r2SCAN meta-GGA run on GaCd2CuTe4 [Pmn2_1, orthorhombic] (remark: doubtful) finished: extinction coefficient at 589 nm = 0.621
G0W0+BSE run on Ta2LiNaO6 [R3, rhombohedral], R3 order with 23% unlike pairs finished: binding energy of the lowest direct exciton = 0.779 eV, refractive index at 589 nm with excitons = 1.929
DFT (PBEsol) run on Au3V [I4/mmm, tetragonal] (remark: not the ground state) finished: volume = 16.3 Å³ per atom
r2SCAN meta-GGA run on YMg2SbO6 [R3, rhombohedral] finished: shear modulus (Hill average) = 84.04 GPa, Young's modulus (Hill average) = 213.0 GPa, elastic constant C11 = 279.8 GPa, elastic constant C12 = 116.2 GPa, elastic constant C13 = 88.26 GPa
HSE06 hybrid DFT run on Co2Pt2Ni3 [C2/m], +1.6% uniaxial strain along [010] (remark: doubtful: it relaxed to a cell whose proportions differ from the given one's by over 8%) finished: calculated band gap = 0.00 eV
r2SCAN+D4 run on Zn2HgMg2S5 [I-4m2, tetragonal], on the lattice of Mg2HgZn2Se5 finished: electron effective mass = 0.21 electron masses
r2SCAN+rVV10 run on Pd2TiZrSi2 [R3m, rhombohedral], +1.6% biaxial strain in the (11-20) plane (remark: doubtful) finished: electron effective mass = 1.03 electron masses
WC run on Co7Rh [Fm-3m, cubic] finished: magnetic moment = 1.56 μB per atom
HSE06 hybrid DFT run on ScLiK2Br6 [P4/mbm, tetragonal] finished: median energy of the optical transitions = 9.412 eV
DFT (PBEsol) run on VAuS2 [R-3m, rhombohedral], at 10 GPa finished: calculated band gap = 0.00 eV
optB88-vdW run on ReSnSe4 [P2/m, monoclinic] finished: formation energy = -0.19 eV per atom
MEAM (force field) run on Ni3Co [I4/mmm, tetragonal] finished: elastic constant C44 = 128.7 GPa, Poisson's ratio (Hill average) = 0.293, longitudinal speed of sound in a polycrystal = 6.009 km/s, transverse speed of sound in a polycrystal = 3.253 km/s, elastic Debye temperature = 486.1 K
DFT (PBEsol) run on Mn6ZrGe6 [P6/mmm, hexagonal], spins parallel finished: lattice constant a = 5.044 Å, lattice constant c = 8.021 Å, density = 8.047 g/cm³, mean distance to the nearest neighbour = 2.509 Å; vs experimental value: Mn6ZrGe6 (P6/mmm): a = 5.142, c = 8.104 Å (300 K, neutron powder diffraction)
vdW-DF-cx run on AlGaInP3 [I4mm, tetragonal] (remark: doubtful: it includes the strain energy of another functional's geometry) finished: formation energy = -0.13 eV per atom
r2SCAN meta-GGA run on Ga2Sr3As4 [C2/m, monoclinic] finished: lattice constant a = 14.25 Å, lattice constant b = 4.249 Å, lattice constant c = 10.22 Å, density = 4.723 g/cm³, mean distance to the nearest neighbour = 2.650 Å, β of the conventional cell = 127.1 °; vs experimental value: Ga2Sr3As4 (C2/c): density 4.847 g/cm³ (single crystal, 200 K, calculated from X-ray cell)
DFT-LDA run on Ta4W5 [I4/mmm] finished: density of states within about 0.2 eV of the Fermi level = 0.522 states/eV per atom